DFT results

We ran PBE on InS (Pnnm) (remark: doubtful) and found that its lattice constant a is 4.881 Å. Experiment gives it a = 4.451, b = 10.65, c = 3.946 Å (orthorhombic, single crystal, 275 K, single-crystal X-ray diffraction, on the paper's own axes).

We ran PW91 on Co2CuNi (Cmmm) and found that its net moment is 0.95 μB/atom.

We ran LDA on HfZr2NbO8 (P-4m2) (+1.5% biaxial strain in the (001) plane, other dimensions held) and found that its computed band gap is 0.00 eV.

We ran rVV10 on MoNbS4 (P-6m2) and found that its bulk modulus is 56 GPa.